{"compound": "Ni3In", "space_group": "Pm-3m", "system": "+2.4% uniaxial strain along [001]", "method": "HSE06", "density of states within about 0.2 eV of the Fermi level [states/eV per atom]": 0.323, "spin polarisation near the Fermi level [%]": -4.62, "largest spin moment on one atom [μB]": 0.602, "energy relative to the unstrained cell [meV/atom]": 2.335, "uniaxial stress, positive in tension [GPa]": 2.142}
{"compound": "SnVS2Se2", "space_group": "P-3m1", "method": "LDA", "density of states within about 0.2 eV of the Fermi level [states/eV per atom]": 0.318, "spin polarisation near the Fermi level [%]": 48.79, "largest spin moment on one atom [μB]": 0.991}
{"compound": "L10 PtV", "method": "PBEsol+SOC", "density of states within about 0.2 eV of the Fermi level [states/eV per atom]": 0.723, "mean Fermi velocity [10⁵ m/s]": 4.385}
{"compound": "Zr2WRh", "space_group": "P4/mmm", "method": "PBEsol", "elastic Debye temperature [K]": 301.4}
{"compound": "Al3Ga2As5", "space_group": "Imm2", "method": "PBEsol", "volume [Å³/atom]": 22.8}
{"compound": "Cu3Au-type Cu3Pt", "system": "[110] axis strained uniaxially by +1%", "method": "BLYP", "remark": "without LO-TO splitting", "top optical phonon [cm-1]": 216}
{"compound": "CdAgCuSiSe2Te2", "space_group": "P1", "method": "PBEsol0", "bulk modulus [GPa]": 58}
{"compound": "ordered In0.5Al1.5O3", "space_group": "Cm", "method": "SevenNet-0 (machine-learned potential)", "bulk modulus [GPa]": 154}
{"compound": "Pd5Ta", "space_group": "P2/m", "method": "vdW-DF-cx", "volume [Å³/atom]": 15.0}
{"compound": "Zn4PbSeTe4", "space_group": "R3m", "method": "AM05", "hole mass (harmonic mean over directions) [m_e]": 0.322}
{"compound": "Ir2Hf2Ca", "space_group": "I4/mmm", "method": "r²SCAN-L", "density of states within about 0.2 eV of the Fermi level [states/eV per atom]": 0.673}
{"compound": "Zn2MgS3", "space_group": "P3m1", "system": "at 1 GPa", "method": "r2SCAN", "volume [Å³/atom]": 20.2}
{"compound": "Zn2NbSi", "space_group": "P4/mmm", "method": "PBEsol", "energy of formation [eV/atom]": -0.20}
{"compound": "AgWNbTi", "space_group": "Pmmm", "method": "PBEsol", "Poisson's ratio (Hill average)": 0.343, "longitudinal speed of sound in a polycrystal [km/s]": 5.042, "transverse speed of sound in a polycrystal [km/s]": 2.464, "elastic Debye temperature [K]": 324.7}
{"compound": "V2Hf2C3", "space_group": "I4/mmm", "method": "PBEsol+DMFT", "largest lasting moment of a d shell in the paramagnet [μB]": 0.435, "largest instantaneous moment of a d shell [μB]": 1.850, "mass enhancement of the quasiparticles": 1.365}
{"compound": "Si3Ge2Sn", "space_group": "I-4m2", "system": "at 3 GPa", "method": "PBEsol", "volume [Å³/atom]": 22.1}
{"compound": "InLaSe2", "space_group": "Pmn2_1", "method": "HISS", "remark": "without LO-TO splitting", "top optical phonon [cm-1]": 211}
{"compound": "wolframite indium tantalate", "space_group": "P2/c", "system": "[010] axis strained uniaxially by +1%", "experiment": "unstrained InTaO4 (P2/c): highest zone-centre phonon 829 cm⁻¹ (powder, Raman scattering)", "method": "PBEsol", "remark": "without LO-TO splitting", "top optical phonon [cm-1]": 798}
{"compound": "GaHg2CuSe4", "space_group": "I-4", "method": "AM05", "volume [Å³/atom]": 25.7}
{"compound": "CdZn2BeSeTe3", "space_group": "Pm", "system": "at 2 GPa", "method": "HSE06", "volume [Å³/atom]": 26.2}
{"compound": "V5NbHf2S12", "space_group": "P1", "method": "r2SCAN", "remark": "doubtful", "hole mass (harmonic mean over directions) [m_e]": 7.057}
{"compound": "rock-salt hafnium nitride", "space_group": "Fm-3m", "system": "ε = +1.6% along [111], all other strain components zero", "experiment": "HfN (Fm-3m): plasma energy 8.09 eV (film, 295 K, Drude-Lorentz fit to published optical spectra), plasma energy 7.3 eV (film, 295 K, Drude-Lorentz fit to published optical spectra), plasma energy 8.01 eV (film, 295 K, Drude-Lorentz fit to published optical spectra)", "method": "PBEsol", "density of states within about 0.2 eV of the Fermi level [states/eV per atom]": 0.306, "mean Fermi velocity [10⁵ m/s]": 10.77, "Drude plasma energy (mean over directions) [eV]": 9.123, "Drude plasma energy (in the basal plane) [eV]": 9.104, "Drude plasma energy (along c) [eV]": 9.160, "resistivity times mean free path, ρλ (mean over directions) [10⁻¹⁶ Ω m²]": 6.668}
{"compound": "ZrSi2O6", "space_group": "C2/m", "method": "RPA@r²SCAN", "energy of formation [eV/atom]": -3.14}
{"compound": "PtS", "space_group": "P42/mmc", "system": "-3% biaxial strain in the (100) plane", "experiment": "unstrained PtS (P42/mmc): volume 18.36 Å³/atom (diffraction)", "method": "GFN1-xTB (tight binding)", "volume [Å³/atom]": 18.4}